We ran PET-OMat-S (machine-learned potential) on Co2Cu2NiAg (Cm) (2 + 2 superlattice) and found that its B0 is 150 GPa. When orthorhombic Al2NbVO8 (#51) (2 + 2 superlattice) is calculated with BLYP, the harmonic mean of the directional hole effective masses is 1.608 m0. When orthorhombic ordered MoSi0.5Ge1.5 (#38) is calculated with WC, the DOS near EF (about ±0.4 eV) is 0.219 states/eV per atom. When hexagonal gallium phosphide is calculated with r2SCAN+rVV10, the volume is 20.1 Å3/atom. In experiments on GaP (F-43m), the volume is 20.24 Å³/atom (diffraction). We ran LDA on monoclinic AgAuP2O4 (#6) (2 + 2 superlattice) (remark: doubtful: it relaxed to a cell whose proportions differ from the given one's by over 8%) and found that its formation enthalpy is -1.32 eV atom⁻¹. We ran SevenNet-0 (machine-learned potential) on orthorhombic Ta3Ti3WIr5 (#65) (2 + 2 superlattice) (remark: doubtful: it relaxed to a cell whose proportions differ from the given one's by over 8%) and found that its B0 is 232 GPa. When trigonal AgAuAl2S4 (#156) (1 + 1 superlattice) is calculated with r2SCAN, the formation enthalpy is -0.78 eV atom⁻¹. We ran PBEsol on TiRh4Cd2Al (P4/mmm) and found that its DOS near EF (about ±0.4 eV) is 0.295 states/eV per atom. When YbPtSb (F-43m) is calculated with HISS, the computed band-gap energy is 0.00 eV. When Sc2Rh4Ni2BC (P4/mmm) (1 + 1 superlattice) is calculated with MS2 (remark: doubtful: it includes the strain energy of another functional's geometry), the formation enthalpy is -0.49 eV atom⁻¹. We ran r2SCAN on monoclinic SrCaAgMg (#6) (1 + 1 superlattice) and found that its formation enthalpy is -0.13 eV atom⁻¹. We ran HSE06 on a sheet of Mn2SSe2 and found that its DOS near EF (about ±0.2 eV) is 0.227 states/eV per atom, its spin polarisation near the Fermi level is 100 % and its largest atomic spin magnetic moment is 4.212 Bohr magnetons. When tetragonal MgAl2Se4 (#82) is calculated with HSE06, the volume is 25.5 Å3/atom. We ran PET-OMat-S (machine-learned potential) on TiCo2CuAlGa (Pmc21) (2 + 2 superlattice) and found that its formation enthalpy is -0.35 eV atom⁻¹. When trigonal Sr3Ca3Sn2O (#156) (1 + 1 superlattice) is calculated with PBEsol, the crystal density is 4.148 g/cm3, the average nearest-neighbor distance ⟨dNN⟩ is 2.691 Å, the lattice parameter a is 7.092 Å, the length of lattice vector c is 5.850 Å, the average distance from Ca to the nearest atom is 2.377 Å and the average distance from Sr to the nearest atom is 2.552 Å. We ran MGGAC on hexagonal Cr3Ge (#194) and found that its DOS near EF (about ±0.4 eV) is 0.829 states/eV per atom. When tetragonal MnFePt2Ni4 (#115) (2 + 2 superlattice) is calculated with r2SCAN, the volume is 12.5 Å3/atom. We ran SevenNet-0 (machine-learned potential) on rhombohedral Sc4AuCuAgCd (#160) (1 + 1 superlattice) and found that its B0 is 81 GPa. When triclinic Ag2SnAsS4 (#1) is calculated with HSE06, the DOS near EF (about ±0.4 eV) is 0.304 states/eV per atom. We ran LAK on hexagonal ordered CrCoSi0.5Ge0.5 (#187) (1 + 1 superlattice) (remark: doubtful: it includes the strain energy of another functional's geometry) and found that its formation enthalpy is 0.08 eV atom⁻¹. When tetragonal TaMnO2F4 (#123) (2 + 2 superlattice) is calculated with r2SCAN (remark: not the ground state), the reflectance at 589 nm is 3.884 %, the 589 nm refractive index is 1.410, the k (589 nm) is 0.244, the 193 nm refractive index is 1.216 and the k (193 nm) is 0.721. When TiSnS4 (P-4m2) (2 + 2 superlattice) is calculated with TPSSh, the computed band-gap energy is 1.03 eV. We ran SevenNet-0+D3(BJ) (machine-learned potential) on orthorhombic AgGaSeS (#25) (1 + 1 superlattice) and found that its formation enthalpy is -0.48 eV atom⁻¹. We ran PBEsol on orthorhombic Hf4RuRh3 (#38) and found that its volume is 17.1 Å3/atom. We ran HSE06 on EuGe2-type barium disilicide and found that its DOS near EF (about ±0.4 eV) is 0.233 states/eV per atom. We ran r2SCAN on Ti4GeC2P (P-6m2) and found that its formation enthalpy is -1.04 eV atom⁻¹. We ran r2SCAN on hexagonal hafnium diboride and found that its C33 is 458.6 GPa, its C44 is 270.1 GPa, its isotropic Poisson ratio (VRH) is 0.129, its polycrystalline longitudinal sound velocity is 7.281 km/s, its polycrystalline transverse sound velocity is 4.752 km/s and its Debye temperature from elastic wave velocities is 722.7 K. As measured, it has a Poisson's ratio of 0.12 (polycrystal) and a Debye temperature of 499 K (calorimetric, low-temperature heat capacity). When orthorhombic ZnGaPO (#26) is calculated with r2SCAN, the crystal density is 4.834 g/cm3, the average nearest-neighbor distance ⟨dNN⟩ is 2.110 Å, the lattice parameter a is 3.611 Å, the b lattice parameter is 5.945 Å, the length of lattice vector c is 5.828 Å and the Ga–neighbour distance averaged over the 2 closest atoms is 2.058 Å. When a sheet of SiP (two layers, parallel, P over Si) is calculated with rVV10, the bilayer binding energy is 0.358 J/m2. When tetragonal BaEuCu2Se2F2 (#99) (1 + 1 superlattice) is calculated with SevenNet-0 (machine-learned potential), the B0 is 59 GPa. When tetragonal ordered VCuAl0.5In0.5 (#99) (1 + 1 superlattice) is calculated with PET-OMat-S (machine-learned potential), the volume is 14.6 Å3/atom. When rhombohedral In2S (indium(I) sulfide) (#166) is calculated with LAK, the DOS near EF (about ±0.4 eV) is 0.286 states/eV per atom.